Calculated properties

Task: estimate the DFT (PBEsol) result for the (110) surface of TiVMoCo (space group F-43m) (10.5 Å film).
Answer: surface energy 2.80 J/m^2

Q: What does DFT-LDA give for NbP (space group P21/m)?
A: The DOS near EF (about ±0.4 eV) is 0.524 states/eV per atom.

Q: What does v2-sregTM give for a neutral Y vacancy in Y2Co3Ge (space group P63/mmc) (36-atom cell)?
A: The DOS near EF (about ±0.4 eV) is 0.839 states/eV per atom, the electron spin polarization in an energy window around EF is -36.10 %, the cell spin magnetic moment is 16.97 Bohr magnetons and the maximum atom-resolved spin moment is 1.285 Bohr magnetons.

Task: estimate the DFT (PBEsol) result for the (100) surface of YbFe4Ge2 (space group P42/mnm) (7.1 Å film).
Answer: mean NN distance 2.356 Å, film thickness t from the outermost nuclear positions 6.960 Å and shortest interatomic distance 2.232 Å

Task: estimate the HSE06 hybrid DFT result for Pt2Pd7 (10-10) (space group P-62m) (19.7 Å film).
Answer: E_vac − EF 5.49 eV

Task: estimate the r2SCAN meta-GGA result for a Si-on-Ga substitution (SiGa) in GaAl5N3P3 (space group P3m1) (1 in 4).
Answer: length of lattice vector a 3.468 Å, c lattice constant 17.18 Å, doped-site bond distance d_avg, averaged over the 4 nearest neighbours 2.208 Å and volumetric strain based on volume per atom -0.387 %

Q: What does r2SCAN meta-GGA give for dimagnesium tricarbide (1 0 0) (space group C2/m) (9.3 Å film)?
A: The surface energy is 1.81 J/m^2.

When Ba3SiS5 (Pnma) is measured, the volume is 27.44 Å³/atom (diffraction).
Q: What does r²SCAN+D3(BJ) give for Ba3SiS5 (space group P-43m)?
A: The volume is 31.1 Å³/atom.

Q: What does r2SCAN meta-GGA give for a neutral F vacancy in Na3PoF (space group Pm-3m) (40-atom cell, from the pure elements)?
A: The E_f is 6.38 eV.

Task: estimate the AM05 result for V3Mo2Sn (space group Cmmm).
Answer: DOS near EF (about ±0.4 eV) 0.912 states/eV per atom

Q: What does r2SCAN meta-GGA give for ScPd6Sb (space group P4/mmm)?
A: The length of lattice vector a is 5.633 Å, the c lattice constant is 4.024 Å, the crystal density is 10.47 g cm⁻³, the mean NN distance is 2.799 Å and the mean separation ⟨d⟩ between antimony and its 12 closest neighbors is 2.838 Å.

Task: estimate the DFT (PBEsol) result for an Au-on-Rh substitution (AuRh) (next to 2 Cu, 6 Mg and 6 Rh) in Mg5Rh6Cu (space group C2/m) (1 in 12).
Answer: ΔE_sub -0.83 eV

Task: estimate the DD-r²SCANH result for S substituting for O (next to 2 Te) in CaTeO4 (space group Pbcn) (1 in 32).
Answer: theoretical width of the largest electronic gap close to EF 5.430 eV and theoretical energy separation between the highest filled and lowest empty states 5.430 eV

Q: What does DFT (PBEsol) give for a neutral Y vacancy in LaYAuZn (space group P4mm) (32-atom cell, from the pure elements)?
A: The E_f is 1.78 eV.

Q: What does optB88-vdW give for a neutral Hf interstitial (Hf_i) in ordered HfS0.25Se1.75 (space group Pm) (24-atom cell, from the pure elements) (remark: doubtful: it includes the strain energy of another functional's geometry)?
A: The E_f is -0.77 eV.

Q: What does PBE0 give for LaScNiS3 (space group P2_1/m)?
A: The theoretical width of the largest electronic gap close to EF is 0.474 eV and the theoretical energy separation between the highest filled and lowest empty states is 0.474 eV.

Task: estimate the r²SCAN+rVV10 result for Zr3FeAl3Si2 (space group P-62m).
Answer: volume 16.4 Å³/atom

Task: estimate the HSE06 hybrid DFT result for TiMoPd6 (space group Pmm2).
Answer: DOS near EF (about ±0.4 eV) 0.494 states/eV per atom

Experiment gives Ni2CuAl (alloy, Pm-3m) a formation enthalpy of -0.4032 eV/atom (high-temperature direct reaction calorimetry).
Task: estimate the DFT (PBEsol) result for Ni2CuAl (space group I-4m2).
Answer: formation energy per atom -0.35 eV/atom

Q: What does r2SCAN meta-GGA give for Pb substituting for In (site 5 of 8) in In8PAs7 (space group Cm) (1 in 16)?
A: The ΔE_sub is 1.36 eV.

Q: What does r2SCAN meta-GGA give for a Cr-on-Cu substitution (CrCu) in MnCo2CuN (space group P2/m) (1 in 6)?
A: The DOS near EF (about ±0.4 eV) is 0.552 states/eV per atom, the electron spin polarization in an energy window around EF is -36.60 %, the cell spin magnetic moment is 43.23 Bohr magnetons and the maximum atom-resolved spin moment is 3.455 Bohr magnetons.

Task: estimate the r²SCAN+SOC result for Mg4RhPd2Au (11-20) (space group R-3m) (11.1 Å film).
Answer: DOS near EF (about ±0.2 eV) 0.357 states/eV per atom

Task: estimate the r²SCAN+rVV10 result for a neutral S-site vacancy (VS) (site 2 of 8) in WMo2SnS8 (space group P3m1) (36-atom cell, from the pure elements).
Answer: E_f 3.62 eV

Q: What does DFT-LDA give for C substituting for N (site 3 of 6) in TaW2N3 (space group P3m1) (1 in 24) (remark: doubtful: it includes the strain energy of another functional's geometry)?
A: The ΔE_sub is 2.44 eV.

Task: estimate the HSE06 hybrid DFT result for a Te-on-P substitution (TeP) in Al2PBi (space group I-42d) (1 in 8).
Answer: theoretical width of the largest electronic gap close to EF 1.237 eV and theoretical energy separation between the highest filled and lowest empty states 0.000 eV

Task: estimate the DFT (PBEsol) result for Ta2VSi2 (1 0 0) (space group P4/mbm) (9.7 Å film).
Answer: E_vac − EF 4.50 eV

Task: estimate the PET-OMAD-S (machine-learned potential) result for Zr2NbPd (space group P4/mmm).
Answer: Voigt–Reuss–Hill shear modulus 37.58 GPa, VRH Young's modulus 102.6 GPa, elastic constant C11 163.6 GPa, elastic constant C12 123.2 GPa, elastic constant C13 99.88 GPa and elastic constant C33 169.5 GPa

Task: estimate the HSE06 hybrid DFT result for BeTlBr3 (0 0 1) (space group C2/m) (16.3 Å film).
Answer: theoretical Eg (direct) 4.844 eV

Task: estimate the DFT (PBEsol) result for Mo substituting for Ta (site 1 of 3) in a sheet of Ta5S8 (1 in 10).
Answer: theoretical energy separation between the highest filled and lowest empty states 0.000 eV

Q: What does rSCAN give for SrHgO2 (11-20) (space group R-3m) (11.5 Å film)?
A: The VBM depth below vacuum is 4.65 eV.

Q: What does r2SCAN meta-GGA give for a Pt-on-Pd substitution (PtPd) (site 2 of 2) in Fe3Pd2 (space group P4/mmm) (25% Pt)?
A: The length of lattice vector a is 2.750 Å, the c lattice constant is 17.74 Å, the doped-site bond distance d_avg, averaged over the 12 nearest neighbours is 2.693 Å and the volumetric strain based on volume per atom is 0.344 %.

Task: estimate the r²SCAN+SOC result for ordered W0.8Mo0.2GeSi (space group Cm).
Answer: DOS near EF (about ±0.4 eV) 0.153 states/eV per atom